First-principles data

compound  space group  case  measured  functional  remark  result
Zr2GeSiO8  I-4  -  -  GGA-PBEsol  -  electron band mass 1.60 m_e
Al2PSb  R3m  Pm atomic arrangement with 50% mixed pairs  -  r²SCAN  doubtful: it includes the strain energy of another functional's geometry  energy relative to the R3m ordering -0.006 meV atom⁻¹
Ba2ScNbO6  P4/mmm  -  -  GGA-PBEsol  doubtful  hole conductivity effective mass (directional harmonic mean) 1.617 m_e
GaAlBN3  P3m1  -  -  HSE  -  calculated VBM–CBM gap 4.13 eV
PbGe2Te3  Immm  -  -  vdW-DF-cx  -  electron band mass 0.10 m_e
rutile GeO2  P4_2/mnm  -  band gap 4.68 eV (rutile, 10 K, optical absorption)  AM05  -  calculated direct band gap 0.914 eV
YScCo2Ga10  Pmmm  -  -  GGA-PBEsol  doubtful: it includes the strain energy of another functional's geometry  E_f -0.49 eV atom⁻¹
WReS4  -  2D slab, uniaxial ΔL/L_0 = -1% along the in-plane direction orthogonal to a shortest lattice vector  -  r²SCAN  -  calculated VBM–CBM gap 0.00 eV
Sc2Cl3Br3  Pm  -  -  PET-MAD-S 1.6 (machine-learned potential)  -  atomic volume 30.8 Å3/atom
Mn2ZrTiO6  R3  -  -  MACE-MPA-0 (machine-learned potential)  -  atomic volume 12.2 Å3/atom
Ge4S3Se  R-3m  -  -  PET-OMAD-S (machine-learned potential)  -  Hill-averaged shear modulus G_H 36.50 GPa; modulus of elasticity (Hill average) 93.20 GPa; elastic tensor component C11 117.4 GPa; elastic tensor component C12 36.98 GPa; elastic tensor component C13 55.44 GPa; elastic tensor component C33 95.18 GPa
Pt4B3  C2/c  -  -  r²SCAN  -  density of states within about 0.4 eV of the Fermi energy 0.223 states/eV per atom